tetragonal CsNaLiTaS$_{4}$ (I$\bar{4}$, no. 82), at a pressure of 4 GPa by r²SCAN (remark: without LO-TO splitting) -> highest optical phonon frequency at Γ 451 cm⁻¹
cubic inverse perovskite Sr$_{3}$GeO, same cell size and shape as Sr$_{3}$SnO by DFT-LDA (remark: without LO-TO splitting) -> highest optical phonon frequency at Γ 266 cm⁻¹
LiTiZnGa (Pmmm) by HSE (remark: without LO-TO splitting) -> highest optical phonon frequency at Γ 386 cm⁻¹
rhombohedral InGaPSb (R3m, no. 160) by GGA-PBEsol (remark: without LO-TO splitting) -> highest optical phonon frequency at Γ 304 cm⁻¹
trigonal BaCa$_{2}$As$_{2}$ (P$\bar{3}$m1, no. 164) by r²SCAN (remark: without LO-TO splitting) -> highest optical phonon frequency at Γ 208 cm⁻¹
delafossite AgAlO$_{2}$ (R$\bar{3}$m, no. 166) by DFT-LDA (remark: without LO-TO splitting) -> highest optical phonon frequency at Γ 718 cm⁻¹ [measured: highest zone-centre phonon 711 cm⁻¹ (3-layer polytype, powder, Raman)]
tetragonal Sc$_{6}$CuAuIn$_{4}$ (I4/mmm, no. 139), (001) in-plane biaxial strain of +3% by MACE-MPA-0 (machine-learned potential) (remark: without LO-TO splitting) -> highest optical phonon frequency at Γ 192 cm⁻¹
Cd3HgSTe3 (Pm), at 6 GPa by Stillinger-Weber (force field) (remark: without LO-TO splitting) -> highest optical phonon frequency at Γ 373 cm⁻¹